formula, space group, case, theory, remark, result, measured
ZrSiO₄ (zirconium(IV) silicate), "F4̄3m, cubic", -, SevenNet-l3i5 (machine-learned potential), -, polycrystalline shear modulus in the Voigt-Reuss-Hill approximation 19.10 GPa; E_Hill 53.96 GPa; elastic constant C11 119.7 GPa; elastic constant C12 94.41 GPa; elastic constant C44 25.21 GPa, "ZrSiO4 (I41/amd): shear modulus 109.3 GPa (single crystal, 295 K, Voigt-Reuss-Hill average of measured adiabatic elastic constants); ZrSiO4 (zircon, I41/amd): Young's modulus 165 GPa (ceramic, 298 K)"
I₆K₄Pb, "Pbam, orthorhombic", -, DFT (PBEsol), doubtful, hole effective mass mh* harmonically averaged over directions 2.886 m_e, -
Be₃InPSb₂, "P6̄m2, hexagonal", at the lattice parameters of Be₃InPAs₂, rSCAN, -, density of states N(E) averaged over approximately EF ± 0.2 eV 0.216 states/eV per atom, -
ordered Mg₀.₂₅Zn₀.₇₅S, "P3m1, trigonal", -, AM05, -, V/N 20 Å^3/atom, -
Co₂MoNb, "Cmmm, orthorhombic", -, PET-OMat-S (machine-learned potential), -, bulk modulus 217 GPa, -
BiPb₃Rb₂, "R3̄m, rhombohedral", -, DFT (r2SCAN), -, calculated density 7.479 g/cm3; average distance from each atom to its closest neighbor 3.568 angstrom; length of lattice vector a 6.727 angstrom; unit cell dimension c 17.02 angstrom; average distance from the Rb site to its 16 nearest neighbors 4.032 angstrom, -
CoF2, P42/mnm, -, hybrid DFT (HSE06), -, computed band gap 5.0 eV, -
As₅Ga₆P, "P3m1, trigonal", -, hybrid DFT (HSE06), -, computed band gap 1.6 eV, -
ordered Cd₀.₂₅Mg₀.₇₅Se₀.₅Te₀.₅, "Pm, monoclinic", -, BLYP+D3, -, electron effective mass m* 0.16 m_e, -
Ga2PSb, R3m, on the lattice of In2PSb, DFT (PBE), -, softest optical mode frequency at q = 0 (negative if unstable) 63.30 cm⁻¹, -
β-Sn3N4, P63/m, -, DFT (PBE), -, ΔEf 0.4 eV atom⁻¹, -
WPCl, P-6m2, at 2 GPa, DFT-LDA, -, density of states N(E) averaged over approximately EF ± 0.2 eV 0.626 states/eV per atom, -
ordered Sc₀.₅Ga₀.₅N, "P3m1, trigonal", -, PET-MAD-S 1.6 (machine-learned potential), -, V/N 13 Å^3/atom, -
B₂CdO₆Zr, "R3̄, rhombohedral", ε_biax = -1% in the (0001) plane, DFT (PBE), -, (0001) out-of-plane strain 1.255 %, -
ordered W₀.₂₅Mo₀.₇₅Se₀.₅Te₁.₅, "Cm, monoclinic", under uniaxial strain of -0.5% in the [010] direction, rev-vdW-DF2, "doubtful: the k-points may have missed a band edge, or a crossing of bands", computed band gap 0.7 eV, -
ordered Mg₀.₂₅Cd₀.₅Zn₀.₂₅O, "Pm, monoclinic", under uniaxial strain of +2% in the [001] direction, MACE-MPA-0 (machine-learned potential), -, strain energy 1.569 meV atom⁻¹; σ_uniaxial (tensile > 0) 1.766 GPa, -
ordered Si₀.₅Sn₀.₅, "F4̄3m, cubic", -, PW91, -, polycrystalline longitudinal sound velocity 5.055 km s⁻¹; transverse acoustic velocity vT in polycrystalline form 2.991 km s⁻¹; elastic-constant Debye temperature TD 323.5 K, -
CdGeO₇SiSn, "P1, triclinic", under uniaxial strain of -1.2% in the [010] direction, DFT (r2SCAN), -, electron effective mass m* 0.32 m_e, -
tetragonal BaO2, I4/mmm, -, DFT (PBEsol), -, V/N 16 Å^3/atom, volume 16.33 Å³/atom (diffraction)
K₂TeBr₆ (potassium hexabromotellurate(IV)), "Fm3̄m, cubic", at a pressure of 2 GPa, GLLB-SC, -, hole effective mass mh* harmonically averaged over directions 1.338 m_e, -
ScCu2GaO4, P-3m1, at 6 GPa, r2SCAN0, "doubtful: the step to a band edge, which was taken from another method's bands, may not hold here", computed minimum direct band gap 4.811 eV, -
MnFeCo2Ni4, Pmm2, "+2.25% biaxial strain in the (001) plane, other dimensions held", DFT (PBEsol), -, net magnetic moment μ 1.4 μB per atom, -
AlN₃ScY, "P3m1, trigonal", under uniaxial strain of -2.4% in the [11̄00] direction, DFT-LDA, doubtful: the gap is so narrow that the bands may be crossed or inverted, computed minimum direct band gap 1.264 eV, -
beta-quartz germanium(IV) oxide, "P6₂22, hexagonal", -, DFT (PBE), doubtful, hole effective mass mh* harmonically averaged over directions 3.572 m_e, -